Simulation summary

| Compound | Space group | observed | Functional | Result |
|---|---|---|---|---|
| cubic BaSnO3 | Pm-3m | a = 4.115 Å (cubic perovskite) | r2SCAN0 | lattice constant a 4.101 Å |
| HfRh | Pm-3m | a = 3.227 Å (experimental value quoted from Pearson's Handbook) | B3LYP | lattice constant a 3.290 Å |
| NbF5 | C2/m | a = 9.627, b = 14.456, c = 5.128 Å (293 K, powder XRD, on the paper's own axes) | r2SCAN | lattice constant a 9.567 Å; b-axis length 14.411 Å; c-axis lattice parameter 5.011 Å; interaxial angle β 97.88 deg |
| Ba2YInTe5 | Cmc2_1 | a = 4.514, b = 20.087, c = 14.093 Å (153 K, X-ray diffraction, on the paper's own axes) | PBEsol | lattice constant a 4.508 Å; b-axis length 20.003 Å; c-axis lattice parameter 13.943 Å |
| RbSb | P2_12_12_1 | a = 7.197, b = 7.315, c = 12.815 Å (diffraction, on the paper's own axes) | r2SCAN | lattice constant a 7.259 Å; b-axis length 7.410 Å; c-axis lattice parameter 12.917 Å |
| KCN | Pmmn | a = 4.187 Å (45 K, time-of-flight neutron powder diffraction, on the paper's own axes) | rev-vdW-DF2 | lattice constant a 4.156 Å; b-axis length 6.063 Å; c-axis lattice parameter 5.296 Å |
| RbClO3 | R3m | a = 6.089, c = 8.174 Å | HSEsol | lattice constant a 6.017 Å; c-axis lattice parameter 8.191 Å |
| ScOs2 | P6_3/mmc | a = 5.179, c = 8.484 Å (C14) | r2SCAN+D4 | lattice constant a 5.175 Å; c-axis lattice parameter 8.493 Å |
| epsilon-FeSi | P2_13 | a = 4.483 Å | revTPSS | lattice constant a 4.397 Å |
| MgCr2O4 | Cmcm | a = 2.851, b = 9.489, c = 9.679 Å (powder, X-ray diffraction, on the paper's own axes) | vdW-DF3-opt2 | lattice constant a 2.801 Å; b-axis length 9.547 Å; c-axis lattice parameter 9.704 Å |
| half-Heusler TiNiSn | F-43m | a = 5.939 Å (powder XRD) | revPBE | lattice constant a 5.986 Å |
| IrSe2 | Pnma | a = 20.94, b = 3.74, c = 5.93 Å (diffraction, on the paper's own axes) | OFR2 | lattice constant a 21.019 Å; b-axis length 3.752 Å; c-axis lattice parameter 5.947 Å |
| Sm4GaSbS9 | Aea2 | a = 13.64, b = 13.983, c = 14.166 Å (293 K, diffraction, on the paper's own axes) | BLYP | lattice constant a 13.980 Å; b-axis length 14.508 Å; c-axis lattice parameter 14.793 Å |
| alpha-Ag3VO4 | - | a = 10.188, b = 4.975, c = 10.201 Å (single crystal, 153 K, single-crystal X-ray diffraction, on the paper's own axes) | r2SCAN | lattice constant a 10.083 Å; b-axis length 4.986 Å; c-axis lattice parameter 10.202 Å; interaxial angle β 115.64 deg |
| fluorite-type AuIn2 | - | a = 6.5 Å (C1 (fluorite or antifluorite type)) | BEEF-vdW | lattice constant a 6.806 Å |
| LaNiC2 | Amm2 | a = 3.957, b = 4.561, c = 6.199 Å (orthorhombic CeNiC2 type, 300 K, neutron powder diffraction, on the paper's own axes) | r2SCAN+rVV10 | lattice constant a 3.992 Å; b-axis length 4.526 Å; c-axis lattice parameter 6.099 Å |